Within HSE06, CrFCl2 in Immm is found to have a computed band gap of 3.39 eV.
BaIr₂Tl₅ in No. 71 (at 4.5 GPa) was studied in GGA-PBEsol, where its computed band gap equals 0.00 eV.
Within HSE06, Mg2BeCd3Te6 in P3m1 (-1% biaxial strain in the (0001) plane) is found to have a computed band gap of 1.95 eV.
Within r2SCAN+D3(BJ), C₁₀H₂I₂O₂S₂ in No. 14 (at 4.5 GPa) is found to have a computed band gap of 0.53 eV.
Within HSE12s, Pd₃Au₂Ga₂ in No. 12 (-3% axial strain in the [001] direction) is found to have a computed band gap of 0.00 eV.
Within HSE06, TaNbSn₄ in No. 97 is found to have a computed band gap of 0.00 eV.
SrCaSe₄ in No. 65 was studied in HSE06, where its computed band gap equals 0.00 eV.
Within r2SCAN+SOC, LuPt₂Al in No. 225 is found to have a computed band gap of 0.00 eV.
Within HSE06, W3Si5C8 in P3m1 is found to have a computed band gap of 0.00 eV.
InGa₂AlP₂N₂ in No. 3 (+1% axial strain in the [010] direction) was studied in GGA-PBEsol, where its computed band gap equals 0.00 eV.
Na2ThP2 in P-3m1 was studied in HSE06, where its computed band gap equals 1.97 eV.
Within PBEsol+DMFT, Zr₂IrCo in No. 123 is found to have a computed band gap of 0.00 eV.
Within mBJ, Mg₃ZnPb₂S₄Se₂ in No. 1 (ε_biax = +0.75% in the (001) plane) is found to have a computed band gap of 2.59 eV.
ZrNi₂Ge in No. 194 was studied in SCAN, where its computed band gap equals 0.00 eV.
Co₄PtNi in No. 25 was studied in HSE06, where its computed band gap equals 0.00 eV.
Within r²SCAN, Zr₃W₃C₅ in No. 8 (+2% equibiaxial strain in (001), other strain components zero) is found to have a computed band gap of 0.00 eV.
Within rSCAN, NbSiSe in P4/nmm (+1.6% biaxial strain in the (001) plane) is found to have a computed band gap of 0.00 eV.
Zr5WZn2 in I4/mmm (on the lattice of Ti5WZn2) was studied in HSE06, where its computed band gap equals 0.00 eV.
Within HSEsol, Au₆Ge₅ in No. 12 (using the Au₆Sn₅ cell parameters) is found to have a computed band gap of 0.00 eV.
Within GW (G₀W₀@PBEsol), SnPt₂S₃Se₃ in No. 156 (ε_biax = -2.4% in the (0001) plane) is found to have a computed band gap of 1.05 eV.
AgCu3Al3 in I4mm was studied in HSE06, where its computed band gap equals 0.00 eV.
Within GGA-PBEsol, Ni12AlAgCu2 in P-1 (+3% biaxial strain in the (010) plane, other dimensions held) is found to have a computed band gap of 0.00 eV.
Within SCAN0, Ba₆SnO₈ in No. 225 (ε_biax = +1.5% in the (001) plane) is found to have a computed band gap of 3.60 eV.
SnHg₃S₄ in No. 215 (ε_biax = +1% in the (001) plane) was studied in LDA, where its computed band gap equals 0.29 eV.
Within HSE06, TiSn₃O₈ in No. 71 is found to have a computed band gap of 3.82 eV.
Within HSE06, Ca₂MgSbBi in No. 36 is found to have a computed band gap of 0.54 eV.
Within HSE06, Sc₆SnGeS₄ in No. 12 (+2% axial strain in the [010] direction) is found to have a computed band gap of 0.00 eV.
Within HSE06, HfTe₃Se in No. 40 is found to have a computed band gap of 0.00 eV.
PbSn₂ZnSe₄ in No. 25 was studied in MS0, where its computed band gap equals 0.00 eV.
SrCuMnGe₂ in No. 119 was studied in PBEsol+DMFT, where its computed band gap equals 0.00 eV.
MgTe in No. 194 (at 4 GPa) was studied in HSE12, where its computed band gap equals 1.58 eV. In the lab, MgTe (F-43m) at ambient pressure shows a band gap of 3.6 eV.
RePtS₂Se₂ in No. 8 was studied in r2SCAN+D3(BJ), where its computed band gap equals 0.00 eV.